We ran GFN1-xTB (tight binding) on ordered In<sub>0.5</sub>Ga<sub>0.5</sub>P<sub>0.75</sub>As<sub>0.25</sub> (R3m, No. 160) (+2% uniaxial deformation along [0001]) and found that its V/N is 24.6 Å³ per atom.

When HfSi2O6 (C222) is calculated with GGA-PBE, the V/N is 17.2 Å³ per atom.

When Fe<sub>2</sub>ReSi (Fm-3m, No. 225) is calculated with GGA-PBEsol, the V/N is 11.7 Å³ per atom.

We ran GGA-PBE on InGaO3 (Cm) and found that its V/N is 12.7 Å³ per atom. As measured, InGaO3 (P63/mmc) has a volume of 11.42 Å³/atom (diffraction).

We ran GGA-PBEsol on Li<sub>2</sub>MgSn (P6<sub>3</sub>/mmc, No. 194) and found that its V/N is 21.3 Å³ per atom.

When PtSi (P63mc) is calculated with rVV10, the V/N is 20.3 Å³ per atom. In the lab, PtSi (Pnma) shows a volume of 14.95 Å³/atom (diffraction).

We ran GFN1-xTB (tight binding) on alpha-trisilicon tetranitride (-2.4% isotropic strain within the (0001) plane) and found that its V/N is 11.1 Å³ per atom. Measurements on unstrained Si3N4 (P31c) find a volume of 10.49 Å³/atom (diffraction).

We ran MACE-MPA-0 (machine-learned potential) on ordered Hf<sub>0.75</sub>Zr<sub>0.25</sub>N (Cmmm, No. 65) (+0.75% isotropic strain within the (001) plane) and found that its V/N is 11.9 Å³ per atom.

We ran GGA-PBEsol on zinc-blende cadmium monosulfide (F-43m, No. 216) (+0.75% isotropic strain within the (110) plane) and found that its V/N is 25.0 Å³ per atom. Measurements on unstrained CdS (F-43m) find a volume of 24.81 Å³/atom (diffraction).

We ran PBE+D3(BJ) on MoReS<sub>8</sub>W<sub>2</sub> (P-6m2, No. 187) and found that its V/N is 17.2 Å³ per atom.

We ran LDA on ordered Sn<sub>0.25</sub>Ge<sub>0.75</sub>Se (Pm, No. 6) (+1.5% uniaxial deformation along [010]) and found that its V/N is 22.4 Å³ per atom.

When ZnS (P63/mmc) is calculated with r²SCAN, the V/N is 16.4 Å³ per atom. When ZnS (P63mc) is measured, the volume is 19.81 Å³/atom (diffraction).